First-principles data

* thortveitite-type In$_{2}$Ge$_{2}$O$_{7}$ (110) surface [C2/m], 10.5-Å-thick slab: DFT (PBEsol) mean nearest-neighbor separation 1.831 angstrom, slab thickness between the outermost nuclei 9.807 angstrom, shortest interatomic contact 1.747 angstrom
* tetragonal HfSiSe (100) surface [P4/nmm], 5.4-Å-thick slab: r2SCAN meta-GGA mean nearest-neighbor separation 2.640 angstrom, slab thickness between the outermost nuclei 3.786 angstrom, shortest interatomic contact 2.518 angstrom
* InGa2AlO6 [R3], neutral In-on-Al antisite, 40-atom cell, from the pure elements: DFT (PBEsol) formation enthalpy 4.21 eV
* monoclinic MoReS$_{4}$ [C2/m]: PBE+D3(BJ) formation energy per atom -0.71 eV/atom
* CsI3 [Pnma], Te substituting for I (4-fold site), 1 in 24: DFT (PBEsol) theoretical widest gap in the density of states around E$_{F}$ 1.166 eV, theoretical E$_{gap}$ (HOMO-LUMO) 0.198 eV [measured: undoped CsI3 (Pnma): band gap 1.79 eV (single crystal)]
* orthorhombic TiSi [Cmmm], neutral $\mathrm{Si_{Ti}}$ defect, biaxially strained by +0.8% in the (010) plane, cell of 32 atoms: DFT (PBEsol) DOS within ~0.4 eV of E$_{F}$ 0.608 states/eV per atom
* orthorhombic Ge$_{2}$N$_{2}$O (010) surface [Cmc2$_{1}$], 5.8-Å-thick slab: DFT (PBE) ionisation energy 6.39 eV
* PbSb2O6-type SrSb$_{2}$O$_{6}$ [P$\bar{3}$1m], neutral $\mathrm{O_{i}}$ defect, 27-atom supercell: HSE06@PBE theoretical widest gap in the density of states around E$_{F}$ 3.477 eV, theoretical E$_{gap}$ (HOMO-LUMO) 3.477 eV [measured: undoped SrSb2O6 (P-31m): band gap 5.0 eV (powder, optical)]
* CoNiSi4 [C2/m], (001) surface, 12.9 Å film: r2SCAN meta-GGA DOS within ~0.2 eV of E$_{F}$ 0.342 states/eV per atom
* gamma-CuI: HSEsol theoretical band gap 2.52 eV [measured: band gap 3.1 eV (zincblende)]
* fluorite-type Al$_{2}$Cu (110) surface, 4.1-Å-thick slab: DFT (PBE) (remark: doubtful) DOS within ~0.2 eV of E$_{F}$ 0.497 states/eV per atom
* orthorhombic ordered Ga$_{0.5}$Al$_{0.5}$P (010) surface [Pmc2$_{1}$], 20.0-Å-thick slab: PW91 conduction band minimum below the vacuum level 3.83 eV
* monoclinic KSbS$_{2}$ (001) surface [C2/c], 11.9-Å-thick slab: r²SCAN+rVV10 (remark: doubtful: it includes the strain energy of another functional's geometry) surface energy γ 0.24 J m-2
* Bi$_{3}$SbS$_{6}$, nanosheet: r2SCAN meta-GGA (remark: doubtful) ionisation energy 6.34 eV
* ilmenite-type ZnGeO$_{3}$, $\mathrm{Sb_{Ge}}$ defect, 1 out of 8: PBE+D3(BJ) theoretical widest gap in the density of states around E$_{F}$ 1.755 eV, theoretical E$_{gap}$ (HOMO-LUMO) 0.000 eV
* rhombohedral InAlCTe (11$\bar{2}$0) surface [R3m], 7.2-Å-thick slab: DFT (PBEsol) conduction band minimum below the vacuum level 4.22 eV
* tetragonal TiRuGe [P4/nmm], $\mathrm{Zn_{Ge}}$ defect, 1 out of 8: DFT (PBEsol) substitution energy E$_{sub}$ 1.50 eV
* BiSb [P2/m], (001) surface, 6.4 Å film: HSE06 hybrid DFT (remark: doubtful: the k-points may have missed a band edge, or a crossing of bands) theoretical E$_{g}$^dir 0.573 eV
* B2 CsBr (110) surface, 12.0-Å-thick slab: r²SCAN+D3(BJ) (remark: doubtful: it includes the strain energy of another functional's geometry) surface energy γ 0.23 J m-2
* monoclinic CuCrBr$_{4}$ [P2/m], nanosheet, 1L: rVV10 energy of cleavage 0.30 J m-2
* rhombohedral ordered InP$_{0.5}$Sb$_{0.5}$ (11$\bar{2}$0) surface [R3m], 4.4-Å-thick slab: DFT (PBE) conduction band minimum below the vacuum level 3.64 eV
* tetragonal TiNbRu$_{2}$ (110) surface [P4/mmm], 8.6-Å-thick slab: DFT (PBEsol) surface energy γ 2.55 J m-2
* CsCl-type RuSi [Pm-3m], (110) surface, 6.2 Å film: DFT (PBE) mean nearest-neighbor separation 2.505 angstrom, slab thickness between the outermost nuclei 4.187 angstrom, shortest interatomic contact 2.465 angstrom
* RuB2 [Pmmn], (100) surface, 7.1 Å film: r2SCAN meta-GGA work function Φ 4.87 eV
* Hf5NbC6 [P-3m1]: r²SCAN+rVV10 DOS within ~0.4 eV of E$_{F}$ 0.186 states/eV per atom
* HfTa2C3 [P-3m1]: MACE-MPA-0 (machine-learned potential) bulk modulus B$_{0}$ 353 GPa
* rhombohedral Zr$_{2}$CN (10$\bar{1}$0) surface [R$\bar{3}$m], 5.6-Å-thick slab: DFT (PBE) work function Φ 3.75 eV
* In2Ga2AlP5 [R3m]: DFT (PBEsol) average electron effective mass 0.11 m0
* ordered Ga$_{0.5}$Al$_{0.5}$N, (11$\bar{2}$0)-oriented slab, around 8 angstroms thick, outermost gallium swapped out for boron: DFT (PBEsol) ionisation energy 5.37 eV
* orthorhombic WGeSi (010) surface [Cmmm], 12.1-Å-thick slab: DFT (PBE) work function Φ 4.34 eV
* ZrTiSi2 [Pmn21], (010) surface, 20.1 Å film: DFT (PBEsol) DOS within ~0.2 eV of E$_{F}$ 0.478 states/eV per atom
* cubic antiperovskite Li$_{3}$OCl, neutral $\mathrm{V_{O}}$ defect, 40 atoms per supercell, pure elements as reference: MACE-MPA-0 (machine-learned potential) formation enthalpy 6.16 eV